Computed values

| crystal | space group | system | method | result | expt. |
|---|---|---|---|---|---|
| BiSbSe₂Te | No. 160 | (0001)-plane biaxial strain: +1.2% | PBE+D3(BJ) | lattice constant a 4.221 Å; lattice constant c 28.37 Å; density 7.011 g/cm³; mean distance to the nearest neighbour 2.918 Å; shortest distance from Sb to its first shell of neighbours 2.836 Å; longest distance from Sb to its first shell of neighbours 3.149 Å | unstrained BiSbSe2Te (R3m): a = 4.16, c = 29.41 Å (powder XRD of crushed crystals) |
| ordered In₀.₇₅Al₀.₂₅N | No. 160 | - | DFT-PBEsol | lattice constant a 3.415 Å; lattice constant c 33.77 Å; density 6.244 g/cm³; mean distance to the nearest neighbour 2.051 Å; shortest distance from N to its first shell of neighbours 1.866 Å; longest distance from N to its first shell of neighbours 2.185 Å | - |